crystal; symmetry; system; theory; remark; result; experiment
cubic diamond (carbon); -; +1.6% isotropic strain within the (001) plane; GW (G0W0@PBE); -; calculated minimum direct band gap 6.910 eV; unstrained C (diamond, Fd-3m): smallest direct gap 7.02 eV (single crystal, 295 K, type IIb, optical)
AuTi; P4/nmm; keeping the TiCu lattice; revPBE; -; "density of states N(E) averaged over approximately E_F ± 0.2 eV 0.420 states/eV per atom; average Fermi velocity 5.113 10⁵ m/s"; -
B11 AgZr; -; under an applied pressure of 3 GPa; PBEsol; -; "ρλ perpendicular to the c-axis 11.46 10⁻¹⁶ Ω m²; out-of-plane (c-axis) ρλ product 15.27 10⁻¹⁶ Ω m²"; -
wurtzite silicon carbide; -; (10-10)-plane biaxial strain: +1%, cell clamped out of plane; GW (G0W0@PBE); -; calculated minimum direct band gap 4.937 eV; unstrained SiC (cubic, F-43m): smallest direct gap 6.0 eV (300 K)
c-boron nitride; -; -; PBEsol; -; average volume per atom 5.9 A^3/atom; volume 5.91 Å³/atom (diffraction)
CaGe2; I4/mmm; -; r²SCAN; -; average volume per atom 25.1 A^3/atom; -
AgCl4Li3; Pm-3m; -; PBEsol; -; "ρ 3.116 g/cm³; average nearest-neighbor distance ⟨d_NN⟩ 2.622 angstrom; a 5.243 angstrom; average distance between Ag and its 6 nearest neighbours 2.622 angstrom; average distance between Li and its 6 nearest neighbours 2.622 angstrom"; -
KTaSe3; Pm-3m; -; PBEsol; -; frequency of the lowest Γ-point optical mode (negative values denote imaginary frequencies) 58.18 1/cm; -
B2 MgY; -; -; PBEsol; -; "electron-phonon mass enhancement parameter λ 0.528; average distance an electron travels between collisions at room temperature 2.670 nm"; -
Li3Sb; Fm-3m; +1.6% uniaxial strain along [110]; PBEsol; -; "polycrystalline Poisson's ratio ν (Hill average) 0.176; isotropic aggregate V_P 4.472 km/s; polycrystalline transverse sound velocity 2.804 km/s; Θ_D (elastic) 355.9 K"; -
thallium bismuth telluride; R-3m; -; PBEsol; without LO-TO splitting; ω_max(Γ) 108 1/cm; -
perovskite potassium magnesium fluoride; Pm-3m; under an applied pressure of 6 GPa; PBE; -; electron effective mass 0.52 m_e; -
MoN4Zr3; P-6m2; -; PET-OMAD-S (machine-learned potential); without LO-TO splitting; ω_max(Γ) 621 1/cm; -
pyrite-type palladium diarsenide; -; -; PBEsol; -; incompressibility 129 GPa; -
tungsten; Im-3m; +1% isotropic strain within the (111) plane; GFN1-xTB (tight binding); -; "E_strained − E_unstrained 5.898 meV atom⁻¹; ⟨σ_∥⟩ (tension positive) 5.264 GPa"; -
zinc-blende MgSe; F-43m; -; PBEsol; -; "Hill shear modulus 15.12 GPa; aggregate Young's modulus Y (VRH) 41.04 GPa; elastic constant C11 59.22 GPa; elastic constant C12 42.48 GPa; elastic constant C44 22.44 GPa; frequency of the highest optical mode at Γ in the computed cell 314.8 1/cm"; -